DFT results

delafossite PdCoO₂ (space group R3̄m) / HISS / DOS within ~0.4 eV of EF 0.074 states/eV per atom
Sr4Mg3 (space group I4/mmm), (101) surface, 8.1 Å film / DFT (LDA) / computed bandgap energy 0.00 eV
CaPtGe (space group P213) / DFT-PBEsol / average volume per atom 22.1 Å³/atom [lab value: CaPtGe (Pnma): volume 19.59 Å³/atom (diffraction)]
Cs₂CdGeTe₄ (space group I4̄2m), (100) facet, 9.0 Å film / WC / electron affinity (EA) 3.79 eV
CuBS₂ (space group I4̄2d), In dopant on a Cu site (InCu), 1 in 10 / MACE-MPA-0 (machine-learned potential) / substitutional energy 1.22 eV
Sr₂Zn₃Ga₄Ge (space group P4̄m2) / DFT-PBEsol / DOS within ~0.4 eV of EF 0.321 states/eV per atom
CrIr (space group P4/mmm), (110) surface, 9.3 Å film / DFT-PBEsol (remark: doubtful) / near-EF spin polarization 13.72 % / max. atomic spin moment ms 2.071 μB
TiTaMo₂ (space group Cmcm), (010) facet, 8.9 Å film / HSE03 (remark: doubtful: it includes the strain energy of another functional's geometry) / surface energy 2.54 J m⁻²